CePt5 (P6/mmm): calculated and measured properties

Lattice constant c: calculated: DFT-PBEsol 4.372 Å | measured: 4.38 Å (quoted from Pearson's handbooks); 4.379 Å (diffraction); 4.385 Å (D2d)
Band gap: calculated: DFT-PBEsol 0.00 eV; WC 0.00 eV; r2SCAN-L 0.00 eV; PBEsol+SOC 0.00 eV; DFT-r2SCAN 0.00 eV | measured: 0 eV (a metal, no gap)
Volume: calculated: WC 18.09 Å³/atom; r2SCAN-L 18.78 Å³/atom; MACE-MPA-0 (machine-learned potential) 18.74 Å³/atom; DFT-PBEsol 17.88 Å³/atom; DFT-r2SCAN 18.44 Å³/atom | measured: 18.19 Å³/atom (diffraction)
Lattice constant a: calculated: DFT-PBEsol 5.323 Å | measured: 5.378 Å (polycrystal, X-ray diffraction); 5.369 Å (D2d)